Simulation summary

Within r2SCAN meta-GGA, LuIrGe in Pnma is found to have a width of the photon-energy range with indefinite permittivity of 0.00 eV, a chroma √(a*² + b*²) of 0.00, a L* colour parameter of 71, an a* value of 0.00, a CIELAB yellow-blue coordinate b* of 0.00 and a minimum plasma energy over polarizations of 1.98 eV.
SrAc$_{2}$S$_{2}$F$_{4}$ in I4/mmm was studied in r²SCAN+rVV10, where its volume equals 19.2 Å3/atom.
Ti3Tc in Fm-3m was studied in r2SCAN meta-GGA, where its maximum atomic magnetic moment μ$_{max}$ equals 1.16 μB, its saturation magnetization equals 0.52 T, its absolute DOS spin polarization at E$_{F}$ equals 14 % and its energy of the lowest non-ferromagnetic order relative to the ferromagnetic state equals 43 meV per magnetic atom.
YPtP in P$\bar{6}$m2 was studied in r2SCAN meta-GGA, where its flat-surface solar absorptance equals 54 %, its −ε$_{1}$/ε$_{2}$ at 633 nm equals 0.00, its reflectance (633 nm) equals 46 %, its luminous transmittance in daylight (10 nm film) equals 39 % and its variation of reflectance R with polarisation at 633 nm equals 15 points.
NdTaO4 in P21 (no spin) was studied in r2SCAN meta-GGA, where its density equals 8.07 g cm⁻³.
BaIr$_{2}$P$_{2}$ in I4/mmm was studied in GGA-PBEsol, where its enthalpy of formation equals -0.90 eV per atom.
Si$_{2}$O(PO$_{4}$)$_{2}$ in C2/m was studied in r2SCAN meta-GGA, where its density equals 2.37 g cm⁻³, its energy above the convex hull of competing phases equals 77 meV/atom and its E$_{coh}$ equals 5.76 eV per atom.
the Mg-Hf-Rh compound MgHfRh2 in Fm-3m (wavelength: 633, thickness: 10) was studied in PBEsol, from the optical spectrum, where its free-carrier plasma energy equals 3.42 eV.
Sr2Mg in I4/mmm was studied in isotropic Eliashberg theory in PBEsol, where its superconducting T$_{c}$ within the isotropic approximation to Eliashberg theory equals 0.0 K.
CsBiCl$_{2}$F$_{2}$ in Cmcm was studied in r²SCAN+rVV10, where its volume equals 26.1 Å3/atom.
Within r2SCAN meta-GGA, CrIrPtBe in P4mm is found to have a reflectivity at 58.4 nm (TDDFT) of 25.6 %, a reflectivity at 30.4 nm (TDDFT) of 1.5 %, a TD-DFT optical penetration depth δ$_{p}$ at λ = 58.4 nm of 5.0 nm and a TD-DFT optical penetration depth δ$_{p}$ at λ = 30.4 nm of 15.5 nm.
Within linear response in PBEsol, LaRh$_{6}$Si$_{4}$ in P$\bar{6}$m2 is found to have a total EPC strength of 0.22.
Mo$_{8}$P$_{5}$ in Pm was studied in r2SCAN meta-GGA, where its rms group velocity of electrons at the Fermi energy equals 2.92 10⁵ m/s.
Ba$_{4}$AlSi$_{3}$ in Amm2 was studied in r2SCAN meta-GGA, where its volume equals 33.3 Å3/atom.
CsZnInCl$_{4}$ in Pnma was studied in r²SCAN+rVV10, where its volume equals 29.5 Å3/atom.
Within r²SCAN+rVV10, NaCu3S in P4/nmm is found to have a density of 5.78 g cm⁻³, an energy above the convex hull of competing phases of 85 meV/atom, an E$_{coh}$ of 3.72 eV per atom and a DOS(E$_{F}$) of 0.16 per eV per atom.
Within r2SCAN meta-GGA, Na2ZnTiO4 in Pc is found to have a theoretical VBM–CBM gap of 4.09 eV.
Pd$_{2}$Cu$_{2}$Zn$_{3}$Sn$_{2}$ in R$\bar{3}$m was studied in GGA-PBEsol, where its density equals 9.00 g cm⁻³ and its DOS(E$_{F}$) equals 0.29 per eV per atom.
In experiments on BN (cubic (β), F-43m), the density is 3480 kg/m³. Within r²SCAN+D4, BN in Amm2 is found to have a density of 2.60 g cm⁻³ and an energy above the convex hull of competing phases of 155 meV/atom.
Within r2SCAN meta-GGA, PtSc$_{2}$N$_{2}$ in I4/mmm is found to have a net magnetization of 0.00 Bohr magnetons per atom.
In experiments on CaHg2 (phase not stated), the formation enthalpy is -169 kJ/mol, or -0.584 eV/atom (298 K, Knudsen effusion mass spectrometry). Within r²SCAN+rVV10, CaHg$_{2}$ in P6/mmm is found to have an enthalpy of formation of -0.55 eV per atom.
Within HSE06 hybrid DFT, Mg$_{3}$GeS$_{4}$ in R3m is found to have a theoretical VBM–CBM gap of 0.53 eV.
K5Na5Ga2O8 in Pmc21 was studied in r2SCAN meta-GGA, where its enthalpy of formation equals -1.66 eV per atom.
Li$_{2}$PtH$_{6}$ in Fm$\bar{3}$m was studied in r²SCAN+rVV10, where its pressure coefficient of the mean refractive index equals 20.80 10⁻³ per GPa, its maximum stress-optic constant C equals 5.6 per TPa, its maximum acousto-optic figure of merit M$_{2}$ for longitudinal waves equals 12.2 10⁻¹⁵ s³/kg and its largest Brillouin scattering figure of merit n⁷p²/ρv equals 229.5 10⁻⁹ m² s/kg.
Within LDA against the same structure, Li$_{4}$MoO$_{5}$ in P$\bar{1}$ (compare: structure) is found to have a LDA energy above the lower-energy polymorph in the trial report of -11 meV/atom.
Within HSE06 hybrid DFT, MgHgCd2Te4 in C2 is found to have a theoretical minimum direct band gap of 1.90 eV.
anatase-type ZrO$_{2}$ in I4$_{1}$/amd was studied in r2SCAN meta-GGA, where its net magnetization equals 0.00 Bohr magnetons per atom.
Experimentally, MgS (Fm-3m) has a density of 2.68 g/cm³ (pycnometry) and a cohesive energy of 4.04 eV per atom (with the zero-point energy taken out). wurtzite MgS in P63mc was studied in r²SCAN+rVV10, where its density equals 2.08 g cm⁻³, its energy above the convex hull of competing phases equals 49 meV/atom and its E$_{coh}$ equals 4.10 eV per atom.
Within r²SCAN+D4, Hg$_{3}$HfSe$_{2}$F$_{6}$ in P$\bar{3}$m1 is found to have an enthalpy of formation of -2.22 eV per atom.
Within r²SCAN+rVV10, BiSn$_{2}$Se$_{3}$Br in P4/mmm is found to have a net magnetization of 0.00 Bohr magnetons per atom.
Hg(SeCN)$_{2}$ in P2$_{1}$/c was studied in r²SCAN+D4, averaged at 300 K, where its mean hole effective mass m$_{h}$* equals 1.36 mₑ.
Cs2PtF6 in P-3m1 was studied in r²SCAN+rVV10, where its volume equals 17.9 Å3/atom.